Simulation summary

Within SevenNet-l3i5+D3(BJ) (machine-learned potential), rhombohedral Ba2HgB2O6 (space group R-3m) (under 8 GPa pressure) is found to have a V/N of 13 Å³ per atom.
Within PBE+D3(BJ), trigonal Hf2SSe2Te (space group P3m1) is found to have a V/N of 25 Å³ per atom.
Zn5Se4Te (space group I-4m2) was studied in LDA, where its V/N equals 23 Å³ per atom.
Within SevenNet-0 (machine-learned potential), trigonal CdHgZn2S4 (space group P3m1) ((0001) in-plane biaxial strain of -1.2%) is found to have a V/N of 23 Å³ per atom.
Within r2SCAN, rhombohedral CaC2 (space group R-3m) is found to have a V/N of 17 Å³ per atom. In the lab, CaC2 (P-1) shows a volume of 16.32 Å³/atom (diffraction).
trigonal SiC (space group P3m1) (under 1.5 GPa pressure) was studied in PBE, where its V/N equals 10 Å³ per atom. Experimentally, SiC (R3m) at ambient pressure has a volume of 10.35 Å³/atom (diffraction).
orthorhombic CoCu (space group Pmm2) was studied in EAM (force field), where its V/N equals 11 Å³ per atom.
Si was studied in r2SCAN, where its V/N equals 20 Å³ per atom. Measurements on it find a volume of 20.02 Å³/atom (diffraction).
Within r2SCAN, tetragonal NbWO5 (space group I4mm) is found to have a V/N of 18 Å³ per atom.
tetragonal RuCoNi2Si8 (space group P4mm) ((001) in-plane biaxial strain of +1%) was studied in PBE, where its V/N equals 14 Å³ per atom.
Ge5Sn (space group P-62m) was studied in GFN1-xTB (tight binding), where its V/N equals 25 Å³ per atom.
Within PBEsol, orthorhombic PdNi3Si4 (space group Amm2) is found to have a V/N of 12 Å³ per atom.
Within rev-vdW-DF2, trigonal InB2N2P (space group P3m1) is found to have a V/N of 10 Å³ per atom.
RbC8 (space group P6/mmm) was studied in PBE+D3, where its V/N equals 14 Å³ per atom.
monoclinic Sb2RuAlO6 (space group C2/m) was studied in PBEsol, where its V/N equals 12 Å³ per atom.
Within vdW-DF-cx+U, MgZnO2 (space group Cmmm) (-0.8% biaxial strain in the (001) plane) is found to have a V/N of 12 Å³ per atom.